Within DFT-r2SCAN, BaMgThTiO6 (space group Pc) is found to have a bulk modulus of 144 GPa.

Within DFT-r2SCAN, Zr2CN (space group #12) is found to have a shear modulus of 182 GPa and a Young's modulus of 438 GPa.

carbon (space group #206) was studied in r2SCANh, where its volume equals 5.5 Å³ per atom. Experiment gives C (Fd-3m) a volume of 5.67 Å³/atom (323 K, diffraction).

LaGeSbO6 (space group #149) was studied in DFT-r2SCAN, where its electronic permittivity by r2SCAN equals 3.69.

ZrTi2O3 (space group P-62m) was studied in r2SCAN+U, where its bulk modulus equals 183 GPa.

Within DFT-r2SCAN, SrCu2Si(0001) (space group #166) is found to have a surface energy of 0.88 J/m².

Pr23Os7Cd4 (space group #186) was studied in DFT-r2SCAN (remark: 4f moments left out), where its magnetic moment equals 0.02 μB per atom.

LaBi2 (space group C2/m) was studied in r2SCAN with the coupling to phonons, where its Sommerfeld coefficient γ in r2SCAN equals 4.08 mJ/(mol K²).

MgTaVCoIr2Sb3 (space group #8) was studied in DFT-r2SCAN, where its formation energy equals -0.50 eV per atom.

Within DFT-r2SCAN, Sr2MgTeO6 (space group #148) is found to have an electrons' distance to the next band at their edge of 3.03 eV, a holes' least distance to the next band, among the states near their edge of 0.00 eV, a hole mass in the lightest direction of 2.02 mₑ, a hole mass in the heaviest direction of 2.06 mₑ, a distance from the holes' edge to the other spin's of 0.00 eV and a holes' distance to the next band at their edge of 1.10 eV.

Within DFT-r2SCAN, niobium oxynitride (space group #29) is found to have a shear modulus of 111 GPa and a Young's modulus of 287 GPa.

InGa5N6 (space group #115) (temperature: 300) was studied in DFT-HSE06, where its lattice thermal conductivity along c at 300 K by the Boltzmann equation in HSE06 equals 60.86 W/(m K).

Cu2CdO4 (space group #141) was studied in r2SCAN+U, where its volume equals 12.2 Å³ per atom.

Na5NiO4 (space group #61) was studied in r2SCAN+U, where its shear modulus equals 27 GPa and its Young's modulus equals 70 GPa.

Within r2SCAN+U, La3Mo2O10 (space group #1) is found to have a bulk modulus of 97 GPa.

Within DFT-r2SCAN, Li2MgGe3 (space group #63) (wavelength: 633, thickness: 10) is found to have a yellowness b* of -5, a chroma C* of 6, a share of sunlight that a flat surface absorbs of 54 %, a transmittance of daylight through a film 10 nm thick of 44 %, a width of the hyperbolic range of photon energy of 0.10 eV and a contrast of the reflectance between polarisations at 633 nm of 11 points.

Within linear response in r2SCAN, Mo4TcGeB2 (space group #140) is found to have an electron-phonon coupling λ of 1.27.

Cs3Sb2Br9 (space group P-3m1) was studied in r2SCAN+rVV10, where its bulk modulus equals 16 GPa. Experiment gives Cs3Sb2Br9 (P-3m1) a bulk modulus of 13.1 GPa (trigonal layered halide perovskite, powder, high-pressure synchrotron XRD).

SnMo6S8 (space group #148) was studied in DFT-PBEsol, where its London penetration depth without defects equals 146 nm, its coherence length without defects equals 14 nm and its spread of the superconducting gap over the Fermi surface equals 14 %.

Within DFT-r2SCAN, Mg2Ti3O8(001) (space group #2) is found to have a surface energy of 0.88 J/m².

Within HSE06+D3, β-germanium diselenide is found to have a magnetic moment of 0.00 μB per atom.

Within r2SCAN+U, RuWO4 (space group #65) is found to have a largest atomic moment of 0.57 μB, a magnetisation of 0.00 T, a size of the spin polarisation at Fermi level of 0.00 % and a lead of parallel spins over the best other order of -18 meV per magnetic atom.

CsYO2 (space group P63/mmc) was studied in r2SCAN0, where its electronic permittivity equals 3.51, its lowest optical vibration at Γ equals 46 cm⁻¹ and its highest vibration at Γ, with the longitudinal shift equals 521 cm⁻¹.

Within Boltzmann equation in PET-MAD, on a structure that the potential relaxed and DFT didn't, BeAlAsPo (space group #160) (temperature: 300) is found to have a mean lattice thermal conductivity at 300 K by the Boltzmann equation in a learned potential of 46.80 W/(m K), a lattice thermal conductivity in its best direction at 300 K by the Boltzmann equation in a learned potential of 52.14 W/(m K), a lattice thermal conductivity in its worst direction at 300 K by the Boltzmann equation in a learned potential of 36.12 W/(m K), a ratio of the best direction's lattice thermal conductivity to the worst's at 300 K by the Boltzmann equation in a learned potential of 1.44, a mean lattice thermal conductivity with one isotope of each element at 300 K by the Boltzmann equation in a learned potential of 46.80 W/(m K) and a mean width of the phonons, as a share of their frequency, at 300 K by the Boltzmann equation in a learned potential of 0.40 %.